Computed values

cotunnite-type CdF2 (biaxially strained by +3% in the (010) plane, cell otherwise fixed) was studied in DFT-HSE06, where its calculated smallest direct gap equals 4.897 eV, its energy relative to the unstrained cell equals 9.798 meV/atom and its mean in-plane stress, positive in tension equals 4.178 GPa. When unstrained CdF2 (Fm-3m) is measured, the smallest direct gap is 8.7 eV.
monoclinic C4H4N8O2 [P21/c] was studied in rVV10, where its lowest optical phonon at the zone centre (negative if imaginary) equals 50.76 cm⁻¹.